In the lab, LaB6 (Pm-3m) shows a volume of 10.26 Å³/atom (diffraction). cubic lanthanum hexaboride (Pm-3m, No. 221) was studied in SCAN, where its V/N equals 10.2 A^3/atom. Within HSE06@PBE, cotunnite-type calcium hydride is found to have a calculated Eg^dir of 5.035 eV. orthorhombic CdPbSe2 (Pmn21, No. 31) was studied in rev-vdW-DF2, where its formation energy per atom equals -0.40 eV atom⁻¹. Within r2SCAN, NiCuIn (P3m1) (remark: doubtful: it includes the strain energy of another functional's geometry) is found to have a formation energy per atom of -0.02 eV atom⁻¹. Within AM05, TiSiO4 (F-43m) (on the lattice of GeSiO4) is found to have a bulk modulus B0 of 148 GPa. Within PBE, tetragonal ordered Hf0.5Zr0.5O2 (I41/a, No. 88) is found to have a calculated Eg^dir of 4.349 eV. monoclinic ordered Ge0.5Si2.5N4 (Pm, No. 6) (+2.4% isotropic strain within the (010) plane) was studied in PET-OMat-S+D3(BJ) (machine-learned potential), where its V/N equals 11.2 A^3/atom. Within PBEsol, monoclinic ordered In0.5Al0.5N (Cm, No. 8) is found to have a unit cell dimension a of 12.12 Å, a b of 3.307 Å, a lattice parameter c of 5.771 Å, a density ρ of 5.507 g/cm3, an average nearest-neighbour interatomic distance of 1.959 Å and a β angle of the conventional unit cell of 117.7 deg. MnP-type nickel monosilicide (Pnma, No. 62) ((001)-plane biaxial strain: -3%, cell clamped out of plane) was studied in PBE, where its density of states within about 0.2 eV of the Fermi energy equals 0.283 states/eV per atom and its average in-plane normal stress (+ tensile, − compressive) equals -14.24 GPa. Within r²SCAN+rVV10, monoclinic WSnS2Se2 (P2/m, No. 10) (remark: doubtful: it includes the strain energy of another functional's geometry) is found to have a formation energy per atom of -0.42 eV atom⁻¹. When unstrained BN (w-BN, P63mc) is measured, a = 2.55, c = 4.213 Å (298 K, X-ray structural analysis). When unstrained BN (wurtzite, P63mc) is measured, the density is 3.48 g/cm³ (300 K). w-boron nitride (P63mc, No. 186) (-1.6% strain applied along the [11-20] axis) was studied in PBE, where its unit cell dimension a equals 2.548 Å, its lattice parameter c equals 4.228 Å, its density ρ equals 3.499 g/cm3, its average nearest-neighbour interatomic distance equals 1.553 Å, its distance from nitrogen to the closest atom in its first coordination shell equals 1.553 Å and its longest center-to-vertex distance in the N coordination polyhedron equals 1.583 Å. An isolated sheet of Ga6TeSe2S3 was studied in r2SCAN (remark: doubtful), where its valence band maximum below the vacuum level equals 6.26 eV.